CoSi2Y (Cmcm) | PET-OMat-S (machine-learned potential) | volume per atom 16.2 Å3/atom
CNORb (R3m) | LDA | volume per atom 20.7 Å3/atom
CaFeGe2Ru (I-4m2) | PBEsol | volume per atom 16.9 Å3/atom
Mo2P4TaW (Fmm2) | vdW-DF2 | volume per atom 16.1 Å3/atom
Sc2ZnZr3 (P4/mmm) | PET-OMat-S (machine-learned potential) | volume per atom 22.0 Å3/atom
CaH4KRb (I4mm) | r2SCAN+D3(BJ) | volume per atom 19.9 Å3/atom
Hf2N2Ti (R-3m) | BEEF-vdW | volume per atom 13.2 Å3/atom
C3PbSi3Sn (Pm) | PBEsol | volume per atom 15.7 Å3/atom
Ni3RuY4 (P4/mmm) | rev-vdW-DF2 | volume per atom 19.0 Å3/atom
Pd2Au7 (P-31m) | HSE06 | volume per atom 16.9 Å3/atom
RbSeTl (R3m) | HSE12s+SOC | volume per atom 37.7 Å3/atom
Al3As4B (R3m) | r2SCAN+rVV10 | volume per atom 20.5 Å3/atom
Ba2O6SbSc (Fm-3m), biaxial ε∥ = +0.75%, (001) plane | PBEsol | volume per atom 13.9 Å3/atom
Na3BiSe4 (Cmmm) | PBEsol | volume per atom 25.0 Å3/atom
AlAs4BIn2 (Amm2), under an applied pressure of 2 GPa | B1WC | volume per atom 21.8 Å3/atom
BaEu4Mg (P4/mmm) | PET-OMat-S (machine-learned potential) | volume per atom 43.3 Å3/atom
In3La4Ni (Pmm2) | PET-OMat-S (machine-learned potential) | volume per atom 30.5 Å3/atom
In6Ir (P4/mmm), under an applied pressure of 4 GPa | TM | volume per atom 22.0 Å3/atom
NOSb (I212121) | LDA | volume per atom 18.9 Å3/atom
CoGe4Ir (P4/mmm) | PET-OMat-S (machine-learned potential) | volume per atom 16.5 Å3/atom
NiPt5Fe2 (I4/mmm) | HSEsol | volume per atom 13.9 Å3/atom
Ba2SnSbO6 (Fm-3m) | OFR2 | volume per atom 14.6 Å3/atom
HfInIrMg (F-43m) | r2SCAN | volume per atom 17.7 Å3/atom
Cs2IN3 (P4/mbm) | PBEsol | volume per atom 29.2 Å3/atom
BaMgSi (P4/nmm) | AM05 | volume per atom 27.4 Å3/atom; vs experiment: volume = 27.88 Å³/atom (diffraction)
Al2Te3 (I41md) | PET-OMat-S (machine-learned potential) | volume per atom 36.9 Å3/atom
ZnAt2 (C2/c) | rVV10 (remark: doubtful: it relaxed to a cell whose proportions differ from the given one's by over 8%) | volume per atom 40.1 Å3/atom
Ge2Ru2Sr (I4/mmm) | r2SCAN | volume per atom 19.3 Å3/atom
Na3Po2Se2Ta (Fmm2) | PET-MAD-S 1.6 (machine-learned potential) | volume per atom 30.3 Å3/atom
F6InK2Na (I4/m) | revPBE0 | volume per atom 16.7 Å3/atom
CaSSeZn (Pmm2) | PET-OMat-S (machine-learned potential) | volume per atom 27.3 Å3/atom
Y2Si3 (Imm2) | LDA | volume per atom 20.1 Å3/atom